YAlSi (Cmcm) by DFT (PBEsol) → density of states within about 0.2 eV of the Fermi energy 0.281 states/eV per atom
HfZrAs2Br2 (P2/m), sheet, 1 layer by MACE-MPA-0 (machine-learned potential) (remark: doubtful: it includes the strain energy of another functional's geometry) → heat of formation -0.87 eV/atom
ordered PtIn$_{1.5}$Al$_{0.5}$ (Cmmm), (010) slab, 6.3 Å slab by DFT-LDA (remark: doubtful: it includes the strain energy of another functional's geometry) → E$_{surf}$ 1.45 J/m²
ordered ZnTe$_{0.5}$S$_{0.5}$ (P$\bar{4}$m2) by DFT (PBE) → volume per atom 24.4 Å3/atom
rammelsbergite (NiAs$_2$) by DFT (PBEsol) → volume per atom 16.0 Å3/atom; vs expt.: volume = 16.29 Å³/atom (diffraction)
CaMg$_3$F$_8$ (Pm$\bar{3}$m) by MACE-MPA-0 (machine-learned potential) → volume per atom 11.2 Å3/atom
SnGeO4 (Cmmm), (010) surface, 6.6 Å film by HSE06@PBE → CBM depth below vacuum 6.19 eV
ordered NiGe$_{0.5}$Si$_{0.5}$ (P2$_1$/m), (010) slab, 6.9 Å slab by DFT (PBE) → mean distance to the closest neighbouring atom 2.288 Å, slab thickness between the outermost nuclei 5.329 Å, shortest nearest-neighbor distance 2.256 Å
La3Al3N2O6 (Cm), neutral La-on-Al antisite (3-fold site), 28-atom cell, from the pure elements by DFT (PBEsol) → formation energy E$_f$ -0.71 eV
brookite (TiO$_2$), (010) slab, 9.3 Å slab by DFT (PBE) → CBM depth below vacuum 5.29 eV; vs expt.: TiO2 (phase not stated): electron affinity = 4.1 eV
L12 LaPb$_3$ (Pm$\bar{3}$m), (111) slab, 11.5 Å slab by RPBE → calculated electronic band gap 0.00 eV; vs expt.: bulk LaPb3 (Cu3Au type, Pm-3m): band gap = 0 eV (a metal, no gap)
Hf$_3$NbN$_4$ (Pm$\bar{3}$m) by SevenNet-l3i5 (machine-learned potential) (remark: doubtful: the cell and its end members may not have kept one structure) → ΔH$_{mix}$ relative to HfN (Fm$\bar{3}$m) and NbN (Fm$\bar{3}$m) -21.80 meV atom⁻¹